tetragonal Pb2 Sn1 Sr1 (space group P4/mmm), at 1.5 GPa by r2SCAN+D3(BJ) (remark: doubtful) => D(E) averaged from about 0.2 eV below to about 0.2 eV above E<sub>F</sub> 0.357 states/eV per atom, mean Fermi velocity ⟨v<sub>F</sub>⟩ 5.078 10⁵ m/s
wurtzite ZnO (space group P63mc), at 2 GPa by GGA-PBEsol (remark: without LO-TO splitting) => highest Γ-point phonon frequency 542 1/cm; vs experimental value: ZnO (P63mc) at ambient pressure: highest zone-centre phonon 551.7 cm⁻¹ (single crystal, 10 K, inelastic neutron scattering)
hexagonal Al1 Co6 Mo1 (space group P-6m2) by SevenNet-l3i5 (machine-learned potential) => min. optical phonon freq. at Γ (imag. as negative) 65.16 1/cm
monoclinic ordered Ge<sub>0.75</sub>Si<sub>0.25</sub>O<sub>2</sub> (space group C2/m), -2.4% uniaxial strain along [100] by GGA-PBEsol => d<sub>max</sub> from Si to its first coordination shell 1.821 Å, mean strain normal to the load axis 0.738 %
orthorhombic dicesium trisulfide (Cs<sub>2</sub>S<sub>3</sub>) (space group Cmc2<sub>1</sub>) by DFT-LDA => atomic volume 30.5 Å^3/atom; vs experimental value: volume 34.21 Å³/atom (diffraction)
cubic double perovskite strontium aluminum tantalate by DFT-LDA => atomic volume 11.4 Å^3/atom
S4 Sn1 Zr1, freestanding sheet, +1.6% uniaxial strain in its plane, at right angles to a shortest lattice vector by r2SCAN meta-GGA => resulting in-plane strain in the transverse direction -0.302 %
ZrTaTi2Ge2Si6 (space group C2) by AM05 => D(E) averaged from about 0.4 eV below to about 0.4 eV above E<sub>F</sub> 0.285 states/eV per atom
CdZnS2 (space group P3m1) by r2SCAN meta-GGA => conduction-band effective mass 0.18 m_e
Ge2 Sb1 Sc1 Se5, freestanding sheet by HSE06 hybrid DFT (remark: doubtful) => electron affinity χ 4.04 eV
rutile germanium dioxide, +1% biaxial strain in the (001) plane, other dimensions held by GGA-PBEsol => average distance from each atom to its closest neighbor 1.890 Å, shortest O–neighbor distance in the first coordination shell 1.890 Å, d<sub>max</sub> from O to its first coordination shell 1.942 Å
orthorhombic Nb1 O8 Ti1 V2 (space group Pmmm), at 20 GPa by r2SCAN meta-GGA => D(E) averaged from about 0.4 eV below to about 0.4 eV above E<sub>F</sub> 0.361 states/eV per atom, spin polarization near E<sub>F</sub> 86.09 %, maximum local spin moment 1.383 μ_B
RbKS3 (space group Cmc21), -3% uniaxial strain along [001] by GGA-PBEsol (remark: without LO-TO splitting) => highest Γ-point phonon frequency 454 1/cm
cubic cesium hexabromopalladate(IV) (Cs<sub>2</sub>PdBr<sub>6</sub>) (space group Fm-3m), on the lattice of Cs2PdI6 by GGA-PBEsol (remark: doubtful) => hole effective mass (harmonic mean over directions) 1.834 m_e
rhombohedral ordered Ga<sub>0.5</sub>Al<sub>0.5</sub>N (space group R3m) by r2SCAN meta-GGA => atomic volume 11.7 Å^3/atom
monoclinic ordered Ge<sub>0.5</sub>Si<sub>2.5</sub>N<sub>4</sub> (space group Pm), -0.8% biaxial strain in the (001) plane by HSE06@PBE => theoretical minimum direct energy gap 5.674 eV
WC-type molybdenum monocarbide by DFT-LDA => E<sub>form</sub> -0.19 eV per atom; vs experimental value: formation enthalpy -8.4 kJ/mol (simple hexagonal, 298 K)
wurtzite zinc sulfide (space group P6<sub>3</sub>mc), -0.5% biaxial strain in the (0001) plane by GGA-PBE => strain perpendicular to the (0001) plane 0.291 %
monoclinic ordered InGa<sub>0.5</sub>Al<sub>0.5</sub>O<sub>3</sub> (space group Cm), +0.75% uniaxial strain along [010] by MACE-MPA-0 (machine-learned potential) => atomic volume 12.3 Å^3/atom
tetragonal Ga1 Ge1 Mn1 (space group P4/nmm), -1% biaxial strain in the (100) plane by DFT-LDA => total magnetic moment per atom 0.74 Bohr magnetons per atom; vs experimental value: unstrained Ga1 Ge1 Mn1 (P4/nmm): net moment 0.553 μB/atom (at 4.2 K, from the saturation magnetisation)
Zr4Al3C6 (space group P63/mmc), +1.5% uniaxial strain along [0001] by r2SCAN meta-GGA => D(E) averaged from about 0.4 eV below to about 0.4 eV above E<sub>F</sub> 0.088 states/eV per atom, elastic strain energy 3.028 meV per atom, stress along the uniaxial loading direction (positive for tension) 5.272 GPa
Ruddlesden-Popper barium orthostannate (space group I4/mmm), -1.2% biaxial strain in the (001) plane by GGA-PBE => min. optical phonon freq. at Γ (imag. as negative) 87.87 1/cm
rhombohedral Cr1 F12 K4 Pt1 (space group R-3m), +1% biaxial strain in the (0001) plane by GGA-PBE => atomic volume 17.1 Å^3/atom
tetragonal Ca1 Mg1 O6 Ti2 (space group I-42m) by MACE-MPA-0 (machine-learned potential) => atomic volume 11.0 Å^3/atom
trigonal H2 Mn1 O2 (space group P-3m1), on the lattice of MgH2O2 by DFT-LDA => G<sub>VRH</sub> 40.56 GPa, Hill Young's modulus E<sub>H</sub> 107.3 GPa, C11 179.7 GPa, C12 93.34 GPa, C13 61.56 GPa, C33 137.4 GPa
monoclinic Li5 O5 Sb1 (space group C2/m) by SevenNet-l3i5 (machine-learned potential) => min. optical phonon freq. at Γ (imag. as negative) 156.7 1/cm
trigonal Se1 Te1 V1 (space group P-3m1), on the lattice of MoSeTe by TPSS => total DOS at the Fermi energy 0.167 states/eV per atom, spin polarization near E<sub>F</sub> -54.44 %, maximum local spin moment 0.879 μ_B
orthorhombic Cd1 K2 Sb2 Sr1 (space group Pmc2<sub>1</sub>) by PET-MAD-S 1.6 (machine-learned potential) => E<sub>form</sub> -0.80 eV per atom
S1 Se1 Zr1, freestanding sheet, +0.5% biaxial strain in its plane by GLLB-SC => theoretical minimum direct energy gap 2.234 eV
monoclinic As2 I3 P5 (space group Cm), at 8 GPa by DFT-LDA => theoretical energy band gap 0.00 eV
rhombohedral cadmium chloride (CdCl<sub>2</sub>) (space group R-3m) by RPBE+D3 (remark: without LO-TO splitting) => highest Γ-point phonon frequency 213 1/cm
tetragonal Co7 Fe8 Ni1 (space group P4/mmm) by MEAM (force field) => min. optical phonon freq. at Γ (imag. as negative) 61.40 1/cm